Simulation summary

With DFT-HSE06, we obtain for W5Mo3 [I-4m2, No. 119] a D(E) averaged from about 0.2 eV below to about 0.2 eV above EF of 0.337 states/eV per atom.
With DFT-r2SCAN, we obtain for In2B2P3As [R3m, No. 160] a mass density of 4.628 g cm⁻³, a ⟨dNN⟩ of 2.184 Å, a length of lattice vector a of 3.704 Å, a c-axis length of 37.98 Å and an average distance from the B site to its 4 nearest neighbors of 2.152 Å.
With DFT-r2SCAN, we obtain for alpha-IrV a D(E) averaged from about 0.2 eV below to about 0.2 eV above EF of 0.504 states/eV per atom, an average Fermi velocity of 3.122 10⁵ m/s, an orientationally averaged unscreened plasma frequency of 3.400 eV and a mean ρ0 × λ over crystal directions of 17.41 10⁻¹⁶ Ω m².
Calculations on Al2Ga3As4Sb [Imm2, No. 44] with PET-OMat-S (machine-learned potential) yield a lowest optical phonon frequency at Γ (imaginary shown as negative) of 52.51 cm-1.
Measurements on ScAs (Fm-3m) find a volume of 20.39 Å³/atom (diffraction). Calculations on rock-salt ScAs [Fm-3m] with DFT (LDA) yield a cell volume per atom of 19.2 Å3/atom.
With SCAN+rVV10, we obtain for AlBN2 [P-4m2, No. 115] (-1.5% strain applied along the [100] axis) a cell volume per atom of 7.9 Å3/atom.
With DFT-PBEsol, we obtain for FeZr3O [Pm-3m, No. 221] (cell parameters taken from Zr3TiO) a D(E) averaged from about 0.2 eV below to about 0.2 eV above EF of 1.007 states/eV per atom, a spin polarisation in the vicinity of the Fermi level of -28.46 % and a highest spin magnetic moment among all atomic sites of 2.649 μB.
Calculations on AlB4N3P2 [Imm2, No. 44] with DFT-r2SCAN yield a formation energy of -0.34 eV atom⁻¹.
Calculations on Sn5Mg [P-6m2, No. 187] with mBEEF yield a theoretical bandgap of 0.00 eV.
With DFT-PBEsol, we obtain for La3Y2LuSe3S3 [Cm] a cell volume per atom of 23.4 Å3/atom.
With DFT-HSE06, we obtain for AuPd4In [P3m1] (on the lattice of AuAg4In) (remark: doubtful) a D(E) averaged from about 0.2 eV below to about 0.2 eV above EF of 0.648 states/eV per atom.
With PET-OMat-S+D3(BJ) (machine-learned potential), we obtain for TlLiC [F-43m, No. 216] a K0 of 88 GPa.